Calculated properties

fluorite-type barium fluoride, -1.2% uniaxial deformation along [001] by PBEsol -> mass density 4.995 g/cm^3, mean distance to the closest neighbouring atom 2.665 Å, min. F–1NN distance 2.665 Å, first-shell F bond distance (max.) 2.665 Å, mean transverse normal strain 0.384 %; vs expt.: unstrained BaF2 (cubic, Fm-3m): density = 4.83 g/cm³ (298 K)
Al2GaP2As in I-4m2 by GFN1-xTB (tight binding) -> bulk modulus B0 68 GPa
TaNbC in P3m1 by SevenNet-l3i5 (machine-learned potential) -> volume per atom 14.2 Å³/atom
Al2InNAs2 in I-4m2, +1% (001) biaxial strain by r2SCAN -> ε⊥ (normal to the (001) plane) -1.286 %
tantalum diphosphide (TaP2) in C2/m by PET-OMAD-S (machine-learned potential) -> bulk modulus B0 161 GPa
rock-salt MgSe in Fm-3m, +1.5% uniaxial strain along [110] by PBE (remark: doubtful) -> me* 0.29 m₀
L21 GaNi2Sc by PBEsol -> bulk modulus B0 148 GPa
zinc silicon nitride (ZnSiN2) in R-3m, +0.8% (0001) biaxial strain by PBE -> hole effective mass (harmonic mean over directions) 0.683 m₀, ΔE vs. the undeformed cell 1.965 meV/atom, mean in-plane normal stress in the tension-positive convention 4.609 GPa
zinc-blende ZnS in F-43m, +2.4% equibiaxial strain in (001), other strain components zero by Stillinger-Weber (force field) -> lowest zone-centre optic mode frequency (negative when imaginary) 451.8 cm^-1
rock-salt ZrN in Fm-3m, -2.25% biaxial strain in the (001) plane by PET-OMat-S (machine-learned potential) (remark: without LO-TO splitting) -> ω_max(Γ) 519 cm^-1
cesium silver bismuth chloride double perovskite in Fm-3m by PBEsol -> volume per atom 30.4 Å³/atom; vs expt.: volume = 31.43 Å³/atom (293 K, diffraction)
MgNiSb in F-43m, on the lattice of MgPdSb by LAK -> density of states within about 0.2 eV of the Fermi energy 0.576 states/eV per atom, mean carrier speed at the Fermi energy 5.890 10⁵ m/s, largest atomic spin magnetic moment 0.000 μB
L10 titanium aluminide by PET-MAD-S 1.6 (machine-learned potential) (remark: without LO-TO splitting) -> ω_max(Γ) 334 cm^-1
Pb3STe2 in P-3m1 by PBEsol -> me* 0.12 m₀
D022 niobium trialuminide by PBEsol -> density of states within about 0.2 eV of the Fermi energy 0.133 states/eV per atom, direction-averaged Drude plasma frequency 1.652 eV, unscreened plasma energy in the basal plane 1.612 eV, c-axis Drude plasma frequency 1.729 eV, ⟨ρλ⟩ (orientational average) 74.26 10⁻¹⁶ Ω m², resistivity–mean free path product in the basal plane 78.36 10⁻¹⁶ Ω m²
ringwoodite (magnesium orthosilicate), +2.4% uniaxial deformation along [001] by PET-OMAD-S (machine-learned potential) -> volume per atom 9.6 Å³/atom; vs expt.: unstrained Mg2SiO4 (Fd-3m): volume = 9.36 Å³/atom (diffraction)
face-centered cubic aluminum, -1.5% (001) biaxial strain by PBE+D4 -> resistivity–mean free path product in the basal plane 5.236 10⁻¹⁶ Ω m², ρλ figure of merit for c-axis transport 4.933 10⁻¹⁶ Ω m²
B2NP in I-42d, +1.5% equibiaxial strain in (110), other strain components zero by rVV10 -> hole effective mass (harmonic mean over directions) 0.698 m₀
cubic cesium cadmium bromide by SCAN -> me* 0.19 m₀
Zn3BeSe4 in P-43m by PBEsol -> isotropic aggregate VS 2.527 km s⁻¹, ΘD (elastic) 305.0 K
fluorite-type mercuric fluoride, 1.5 GPa by r2SCAN -> a-axis length 5.537 Å, mass density 9.334 g/cm^3, mean distance to the closest neighbouring atom 2.398 Å, min. Hg–1NN distance 2.398 Å, first-shell Hg bond distance (max.) 2.398 Å, relative change in volume ΔV/V0 -1.369 %; vs expt.: HgF2 (fluorite type, Fm-3m) at ambient pressure: a = 5.54 Å
2H-SiC in P63mc, at 1.5 GPa by PET-MAD-S 1.6+D3(BJ) (machine-learned potential) (remark: without LO-TO splitting) -> ω_max(Γ) 841 cm^-1; vs expt.: SiC (3C (zinc blende), F-43m) at ambient pressure: highest zone-centre phonon = 797.5 cm⁻¹ (292 K, FTIR reflectance)
rock-salt scandium antimonide in Fm-3m by r2SCAN -> direction-averaged Drude plasma frequency 2.627 eV, ⟨ρλ⟩ (orientational average) 49.95 10⁻¹⁶ Ω m², Poisson's ratio νH in the Hill approximation 0.255, longitudinal sound velocity vl (polycrystalline) 4.807 km s⁻¹, isotropic aggregate VS 2.756 km s⁻¹, ΘD (elastic) 309.9 K
In2Cd in Fm-3m by PBEsol -> calculated band-gap energy 0.00 eV